DFT results

Calculations on the point defect Ag_In (11-fold site) in trigonal Pd₂In₃ (P3̄m1, #164) (1 in every 27 substituted) with DFT (r2SCAN) (remark: doubtful: the k-mesh, or the interpolation on it, may be too coarse) yield a lattice parameter along the a axis of 4.546 Å and a c-axis lattice parameter of 5.563 Å.

Calculations on the point defect v_Ta× in tetragonal Ta₄IrCo (P4/mcc, #124) (24-atom host supercell, chemical potentials taken from the elemental phases) with PET-OMat-S (machine-learned potential) yield a formation enthalpy of 3.2 eV.

With hybrid DFT (HSE06), we obtain for Be substituting for Al in RuAl2 (I4/mmm) (1 in 18) a calculated maximum bandgap in the neighbourhood of the Fermi energy of 0.393 eV and a calculated highest occupied to lowest unoccupied eigenvalue gap of 0.000 eV. In experiments on undoped RuAl2 (Fddd), the band gap is 0.3 eV (polycrystal, 95% dense, Arrhenius fit of resistivity above 500 K).

Calculations on the point defect Sc_Al× in rhombohedral Sc₂MoAl₃ (R3̄m, #166) (24-atom supercell) with DFT (LDA) yield a density of states within about 0.4 eV of the Fermi energy of 0.819 states/eV per atom.

Calculations on a (101)-oriented surface of tetragonal TaV₂Fe₃ (P4/mmm, #123) (thickness t = 10.7 Å) with r2SCAN+rVV10 yield a density of states within about 0.2 eV of the Fermi energy of 0.587 states/eV per atom.

With DFT-PBEsol, we obtain for the point defect Fe_Pt× in tetragonal Fe₅CoPt₂ (I4/mmm, #139) (32-atom supercell) a density of states within about 0.4 eV of the Fermi energy of 1.204 states/eV per atom, an electron spin polarization in an energy window around E_F of -29.03 %, a total magnetic moment per cell of 63.31 Bohr magnetons and a max. atomic spin moment m_s of 2.646 Bohr magnetons.

With HSEsol, we obtain for a (111)-oriented surface of L12 TiRh₃ (thickness t = 13.2 Å) a density of states within about 0.2 eV of the Fermi energy of 0.641 states/eV per atom.

With rev-vdW-DF2, we obtain for the (100) surface of CaAu2GaAl (P4/nmm) (4.3 Å film) (remark: doubtful) a density of states within about 0.2 eV of the Fermi energy of 0.473 states/eV per atom.

Calculations on the (110) surface of Sr4Ag (Fdd2) (10.4 Å film) with DFT-PBEsol yield a γ_surf of 0.4 J m-2.

With r2SCAN+SOC, we obtain for a (110)-oriented surface of tetragonal La₂O (P4/mmm, #123) (thickness t = 5.1 Å) a work function φ of 2.3 eV.

With PET-MAD-S 1.6 (machine-learned potential), we obtain for tetragonal V₂TiGa₂ (P4/mbm, #127) a formation energy of -0.3 eV per atom.

Calculations on the point defect v_Ti× in orthorhombic HfTi₂C (Cmmm, #65) (36-atom host supercell, chemical potentials taken from the elemental phases) with DFT-PBEsol yield a formation enthalpy of 4.1 eV.

With DFT (r2SCAN), we obtain for a (112̄0)-oriented surface of trigonal Ga₃AlP₂Sb₂ (P3m1, #156) (thickness t = 6.1 Å) a γ_surf of 0.5 J m-2.

Calculations on the point defect v_Al× in trigonal Sc₃AgAl₃Ge₂ (P31m, #157) (27-atom host supercell, chemical potentials taken from the elemental phases) with PET-OMAD-S (machine-learned potential) yield a formation enthalpy of 0.8 eV.

Calculations on the point defect v_C× (next to 6 Ti) in trigonal HfTi₂C₂N (P3m1, #156) (54-atom host supercell, chemical potentials taken from the elemental phases) with PET-MAD-S 1.6 (machine-learned potential) yield a formation enthalpy of 1.5 eV.

Calculations on the point defect Fe_Pt (next to 8 Co, 2 Nb and 2 Ti) in monoclinic Ti₂NbCo₆Pt₃ (Pm, #6) (1 in every 6 substituted) with DFT (r2SCAN) yield a lattice parameter along the a axis of 5.242 Å, a b of 3.726 Å, a c-axis lattice parameter of 8.284 Å, an avg. dopant–NN distance (12 neighbors) of 2.594 Å and a ΔV/V (per-atom volumes) of 1.094 %.